First-principles data

| formula | symmetry | system | theory | calculated smallest valence-to-conduction band gap at the same k-point [eV] | lab value |
|---|---|---|---|---|---|
| GeSi3 | P-4m2 | - | PBE0 | 2.092 | - |
| KNbS₂ | P6₃/mmc, no. 194 | - | rev-vdW-DF2 | 1.357 | - |
| B3 ZnO | - | +2% uniaxial strain along [001] | GW (G₀W₀@PBE) | 1.776 | unstrained ZnO (zinc blende, F-43m): band gap = 3.27 eV |
| InAl₂P₂As | P3m1, no. 156 | - | DFT (r2SCAN) | 2.204 | - |
| AlAs | - | -2% uniaxial strain along [111] | HSE06@PBE | 2.702 | unstrained AlAs (F-43m): smallest direct gap = 3.13 eV (Gamma-Gamma) |
| ScGaN2 | R-3m | - | hybrid DFT (HSE06) | 4.265 | - |
| CdZnSe2 | P-4m2 | at 2 GPa | HSE06@PBE | 1.829 | CdZnSe2 (alloy, F-43m) at ambient pressure: band gap = 2.1 eV (experimental value quoted from Adachi's 2009 compilation) |
| AlN | - | - | SCAN | 4.862 | band gap = 6.1 eV (wurtzite, 0 K) |
| rock-salt BaS | - | at 1.5 GPa | PBEsol0 | 3.735 | BaS (NaCl type, Fm-3m) at ambient pressure: smallest direct gap = 3.94 eV (single crystal, 2 K, direct gap at X point) |
| zinc-blende BeS | F-43m | - | PBE0 | 7.561 | - |
| 3C-SiC | F-43m, no. 216 | -3% uniaxial strain along [001], other dimensions held | hybrid DFT (HSE06) | 5.775 | unstrained SiC (cubic, F-43m): smallest direct gap = 6.0 eV (300 K) |
| B1 CsCl | - | - | DFT (r2SCAN) | 5.490 | CsCl (Pm-3m): band gap = 8.2 eV |
| cuprite (Cu₂O) | - | at 15 GPa | WC | 0.739 | Cu2O (cuprite, Pn-3m) at ambient pressure: band gap = 2.2 eV |
| LiZnP | F-43m | at 8 GPa | GW (G₀W₀@PBE) | 2.933 | - |
| calcite-type ScBO₃ | - | at 1.5 GPa | DFT (PBEsol) | 4.265 | - |
| La2O2Se | P-3m1 | +0.75% uniaxial strain along [0001] | DFT (PBEsol) | 2.425 | - |
| 2H-CuInO2 | P63/mmc | - | hybrid DFT (HSE06) | 2.721 | - |
| NaPF₆ | Fm-3m, no. 225 | +4.5% biaxial strain in the (001) plane | HSE06@PBE | 9.493 | - |
| K2CaC2O6 | R-3m | - | HSE06@PBE | 6.541 | - |
| BeSO₄ | I-4, no. 82 | +2.4% biaxial strain in the (001) plane | HSE06@PBE | 9.051 | - |
| NaLi₂Sb | Fm-3m, no. 225 | - | HSE06@PBE | 2.464 | - |
| half-Heusler ScAuSn | - | - | DFT-LDA | 1.417 | - |
| Mg₂Si | Fm-3m, no. 225 | +0.5% biaxial strain in the (110) plane | hybrid DFT (HSE06) | 2.499 | unstrained Mg2Si (Fm-3m): smallest direct gap = 2.17 eV (roughly, at 77 K, by reflectivity) |
| ZnTe | F-43m | -2.4% biaxial strain in the (001) plane | optB86b-vdW | 1.129 | unstrained ZnTe (cubic, F-43m): band gap = 2.26 eV (300 K) |